With WC, we obtain for 2H-CuAlO2 (P63/mmc) a formation energy of -2.10 eV per atom.
With OFR2, we obtain for rhombohedral Pt$_2$Au$_3$ (R$\bar{3}$m, rhombohedral) (-2% isotropic strain within the (0001) plane) a density of states within about 0.2 eV of the Fermi level of 0.427 states/eV per atom, an energy relative to the unstrained cell of 13.40 meV/atom and a mean in-plane stress, positive in tension of -6.880 GPa.
With PBEsol, we obtain for orthorhombic CsAlTe$_2$ (Ama2, orthorhombic) a lowest optical phonon at the zone centre (negative if imaginary) of 20.49 cm⁻¹, a mean electronic relative permittivity of 4.504 and a long-wavelength refractive index (mean over directions) of 2.122.
Calculations on rhombohedral PbSnO$_3$ (R$\bar{3}$c, rhombohedral) with PBEsol yield a volume of 13.5 Å³ per atom. In the lab, PbSnO3 (Fd-3m) shows a volume of 15.39 Å³/atom (diffraction).